As measured, MgS (Fm-3m) has a volume of 17.61 Å³/atom (diffraction). Calculations on MgS (magnesium sulphide) in P4/nmm, No. 129 with rev-vdW-DF2 yield a volume of 20 Å³ per atom.
Calculations on Al4P3As in P-4m2, No. 115 (uniaxially strained by -0.8% along [100]) with MN12-SX yield a calculated smallest direct gap of 2.223 eV.